## Zr₃WRe₅(101) surface (space group Cmcm, #63)
r2SCAN results
γ_surf: 3.06 J/m2

## phenacite (Be₂SiO₄)
DD-r²SCANH results
calculated Eg: 10.12 eV
expt.: band gap = 8.5 eV (single crystal, 300 K, estimate from VUV reflection and luminescence excitation spectra)

## AlSbSiO₆ (space group P4₂nm, #102)
r2SCAN results
net magnetization: 0.00 Bohr magnetons per atom

## Cr2Mn7Si2B9 (space group Cmcm)
r2SCAN results
remark: the magnetic order is undecided
maximum atomic magnetic moment μ_max: 2.42 μB
μ_0M_s: 0.02 T
magnitude of the spin polarization at the Fermi level: 21 %
energetic preference for ferromagnetism over the lowest-lying alternative ordering: -20 meV per magnetic atom

## Sm₃Ru₂In(010) surface (space group Cmcm, #63)
r²SCAN+rVV10 results
work function Φ: 3.63 eV

## Ca₈Cd₇As₆Se₆ (space group Pm, #6)
r²SCAN+rVV10 results
calculated density: 4.97 g cm⁻³
formation energy with respect to competing phases: 31 meV/atom
crystal binding energy relative to isolated atoms: 3.59 eV/atom

## monoclinic Ga₂Se₃
r²SCAN+rVV10 results
calculated Eg: 1.59 eV
expt.: band gap = 1.98 eV (β, 300 K, indirect, optical absorption)

## Cs2Pd3 (space group R-3m)
r2SCAN results
calculated density: 5.77 g cm⁻³
crystal binding energy relative to isolated atoms: 2.62 eV/atom
electronic density of states at the Fermi level N(EF): 0.469 per eV per atom